Simulation summary

When Sr2SiF8 in C2/m (+3% uniaxial strain along [001]) is calculated with SevenNet-l3i5 (machine-learned potential), the lowest ω_opt(Γ) (< 0 if imaginary) is 74.34 cm^-1.

When GaInCa6O2 in Fm-3m is calculated with r²SCAN, the mean density of states in a window of roughly ±0.2 eV centred on EF is 0.669 states/eV per atom.

We ran r²SCAN on HgSr2O3 in R-3m and found that its calculated bandgap is 2.7 eV.

We ran MACE-MPA-0 (machine-learned potential) on WMgCl6 in R-3 (remark: without LO-TO splitting) and found that its highest phonon wavenumber at q = 0 (without LO–TO splitting) is 339 cm^-1.

When W2Nb3 in R-3m is calculated with HSE06, the bulk modulus K is 232 GPa.

We ran PET-OMat-S (machine-learned potential) on InNaS2 in R3m and found that its bulk modulus K is 46 GPa.

We ran optB88-vdW on 2H delafossite copper aluminum oxide (biaxially strained by +1.6% in the (10-10) plane) and found that its total energy per atom referenced to zero strain is 6.932 meV per atom and its average in-plane normal stress (+ tensile, − compressive) is 6.897 GPa.

We ran PET-OMat-S+D3(BJ) (machine-learned potential) on PbZrS3Se in Cmc21 and found that its shear modulus (VRH average) is 18.24 GPa, its polycrystalline Young's modulus (Hill) is 45.05 GPa, its maximum zone-centre phonon frequency ω_max of the modelled cell is 508.4 cm^-1 and its Hill-averaged Poisson ratio is 0.235.

We ran PET-OMAD-S (machine-learned potential) on ordered CdTe0.5S0.5 in P-4m2 and found that its direction-averaged lattice contribution to the thermal conductivity at room temperature is 4.470 W m-1 K-1, its lattice thermal conductivity perpendicular to the c axis at room temperature is 4.887 W m-1 K-1, its c-axis κ_lat at room temperature is 3.635 W m-1 K-1 and its directionally averaged lattice thermal conductivity at room temperature without isotope scattering is 4.541 W m-1 K-1.

We ran mBEEF on half-Heusler PdScSb and found that its calculated smallest valence-to-conduction band gap at the same k-point is 1.197 eV.

We ran PBEsol+DMFT on Ru2LaAsP in I4mm and found that its largest long-lived d-shell local moment in the paramagnetic state is 0.053 μ_B, its largest instantaneous d-shell magnetic moment is 1.456 μ_B and its quasiparticle mass enhancement is 1.069.

In the lab, unstrained PbO2 (P42/mnm) shows a volume of 13.88 Å³/atom (diffraction). When lead dioxide in I4/m (-4.5% [110] uniaxial strain) is calculated with PBEsol, the cell volume per atom is 17 Å³/atom.